Computed values

With MACE-MPA-0 (machine-learned potential), we obtain for cubic scandium pyrogermanate in No. 227 (-1.6% biaxial strain in the (111) plane) an energy difference ΔE with respect to the unstrained lattice of 5.789 meV/atom and an average in-plane stress (σ_xx + σ_yy)/2 (tensile > 0) of -5.684 GPa.
With rSCAN, we obtain for rhombohedral SnSi7C8 in No. 160 a theoretical band-gap energy of 0.90 eV.
Calculations on Ge2Ga2Se5 in P-3m1 (at 4 GPa) with rev-vdW-DF2 yield a (V − V_0)/V_0 of -7.031 %.
Calculations on orthorhombic GeSiO4 in No. 65 (+2% biaxial strain in the (001) plane) with PBE0@PBE yield a theoretical band-gap energy of 5.54 eV.
With LDA+U, we obtain for rhombohedral Li2NiMn3O8 in No. 166 (-1% biaxial strain in the (0001) plane) (remark: not the ground state; doubtful: it includes the strain energy of another functional's geometry) an energy difference ΔE with respect to the unstrained lattice of -3.577 meV/atom.
Calculations on hexagonal Ge3Si3N8 in No. 174 (-2% biaxial strain in the (0001) plane) with HSE06@PBE yield a theoretical E_g^dir of 4.803 eV.
Calculations on trigonal Cu2InGaO4 in No. 164 with SevenNet-0 (machine-learned potential) yield a second-order elastic constant C44 of 13.65 GPa, a polycrystalline Poisson's ratio ν (Hill average) of 0.394, a longitudinal sound speed in the polycrystalline material of 5.432 km s⁻¹, a transverse acoustic velocity v_T in polycrystalline form of 2.268 km s⁻¹ and a Debye characteristic temperature from elastic data of 326.6 K.
With DFT (PBE), we obtain for wurtzite AlN in P63mc a cell volume per atom of 10.6 Å³ per atom. Experimentally, it has a volume of 10.43 Å³/atom (diffraction).
With rev-vdW-DF2, we obtain for VMoSe4 in P21/m a magnetic moment of 0.09 μB/atom.
With PBE+D3(BJ), we obtain for orthorhombic Nb2WMoS8 in No. 25 (+2% biaxial strain in the (010) plane, other dimensions held) a density of states within about 0.4 eV of the Fermi energy of 0.427 states/eV per atom, an energy difference ΔE with respect to the unstrained lattice of 11.29 meV/atom and an average in-plane stress (σ_xx + σ_yy)/2 (tensile > 0) of 4.825 GPa.
Calculations on tetragonal Pb3Zr2S7 in No. 139 with DFT (PBE) yield a conduction-band effective mass of 0.29 mₑ.
With DFT (PBEsol), we obtain for hexagonal SrCaMg4 in No. 186 (-1.5% biaxial strain in the (0001) plane) a lattice constant a of 6.215 angstrom, a cell length c of 10.20 angstrom, a ρ of 2.189 g cm⁻³, an avg. NN distance r_NN of 3.271 angstrom, a shortest Mg nearest-neighbour distance of 3.073 angstrom and a first-shell Mg bond distance (max.) of 3.141 angstrom.